NiRhAl3 (space group Cmcm)
functional: MACE-MPA-0 (machine-learned potential)
atomic volume: 13.4 Å³/atom

HfAuZn2 (space group Fm-3m)
functional: r2SCAN
atomic volume: 16.2 Å³/atom

Zr3S3Se2Te (space group P3m1)
functional: r2SCAN+rVV10
atomic volume: 25.0 Å³/atom

KYO2 (space group P63/mmc)
functional: PBEsol
atomic volume: 15.7 Å³/atom

HfTaAl4 (space group F-43m)
functional: LDA
atomic volume: 15.7 Å³/atom

Ta3MoW2B6 (space group C2)
functional: PET-OMat-S (machine-learned potential)
atomic volume: 10.9 Å³/atom

CaZrCl6 (space group Fm-3m)
functional: rev-vdW-DF2
atomic volume: 34.8 Å³/atom

CsKRb2Mg4Sb4 (space group I4mm)
functional: PBEsol
atomic volume: 33.4 Å³/atom

SrCdCu4O6 (space group Pmm2), (001) biaxial strain, ε = +2.4%
functional: PBEsol
atomic volume: 12.7 Å³/atom

LaInS2 (space group R3m)
functional: PBEsol
atomic volume: 27.7 Å³/atom

SnPb3O4 (space group I4mm)
functional: MACE-MPA-0 (machine-learned potential)
atomic volume: 22.0 Å³/atom

L12-ordered Pt3Ni
functional: N12
atomic volume: 14.1 Å³/atom

La2Sn2Te (space group R-3m)
functional: HSEsol+SOC
atomic volume: 31.1 Å³/atom

half-Heusler ZrPtSn
functional: MS1
atomic volume: 21.3 Å³/atom

Sc2GeSe (space group R-3m)
functional: AM05
atomic volume: 20.1 Å³/atom

RbTaO3 (rubidium tantalate) (space group Cmmm)
functional: SevenNet-0+D3(BJ) (machine-learned potential)
atomic volume: 14.1 Å³/atom
measured: RbTaO3 (C2/m): volume = 16.53 Å³/atom (diffraction)

Ag9Li (space group P4/mmm)
functional: MACE-MPA-0 (machine-learned potential)
atomic volume: 17.7 Å³/atom

TeO2 (space group C2), at 3 GPa
functional: PET-OMat-S (machine-learned potential)
atomic volume: 14.8 Å³/atom
measured: TeO2 (P41212) at ambient pressure: volume = 14.70 Å³/atom (diffraction)

HfZrCN (space group Pmm2)
functional: r2SCAN
atomic volume: 12.3 Å³/atom

BaCrF6 (space group R-3m), +1% biaxial strain in the (0001) plane
functional: r2SCAN
atomic volume: 14.1 Å³/atom
measured: unstrained BaCrF6 (R-3m): volume = 13.83 Å³/atom (diffraction)

K2NiF4-type Rb2ZnF4 (space group I4/mmm)
functional: r2SCAN+rVV10
atomic volume: 16.3 Å³/atom

Ag6TaNbS8 (space group P-4m2)
functional: r2SCAN+D3(BJ)
atomic volume: 27.0 Å³/atom

HfCdGa2 (space group P4/mmm)
functional: PET-OMat-S (machine-learned potential)
atomic volume: 18.5 Å³/atom

As4Se3 (space group R-3m), at 3 GPa
functional: HSE06+D3(BJ)
atomic volume: 20.1 Å³/atom